Formula  Space group  System  Method  Result  lab value
TiSe2O6  P2_1/c, monoclinic  +1.6% biaxial strain in the (001) plane  MACE-MPA-0 (machine-learned potential)  V/N 15 Å³ per atom  unstrained TiSe2O6 (P21/c): volume = 13.75 Å³/atom (diffraction)
MgZnTe2  P3m1, trigonal  +2.4% biaxial strain in the (0001) plane  CHGNet 0.3.0 (machine-learned potential)  V/N 33 Å³ per atom  -
NaGe3P3  Pmc2_1, orthorhombic  -1% biaxial strain in the (001) plane  HSE03  computed Eg 1.6 eV  unstrained NaGe3P3 (Pmc21): band gap = 2.06 eV (powder, diffuse reflectance)
Rb2ZnSeSO6  R-3m, rhombohedral  -  DFT-PBE  formation energy per atom -1.3 eV/atom  -
InGaAsSb  R3m  -  DFT-r2SCAN  V/N 29 Å³ per atom  -
VW2MoSi8  P2/m  -  DFT-r2SCAN  V/N 13 Å³ per atom  -
ZrTa  Cmmm  -  PET-OMAD-S (machine-learned potential)  shear modulus (VRH average) 17.81 GPa; Young's modulus (Voigt–Reuss–Hill average) 51.01 GPa; Voigt-Reuss-Hill Poisson ratio ν_VRH 0.432; vL (polycrystal) 3.565 km s⁻¹; S-wave velocity of the polycrystalline material 1.234 km s⁻¹; Debye temperature from elastic constants 155.7 K  -
Zn4Te3S  P-43m  -0.8% biaxial strain in the (001) plane  DFT-PBE  hole conductivity effective mass (directional harmonic mean) 0.216 m₀  -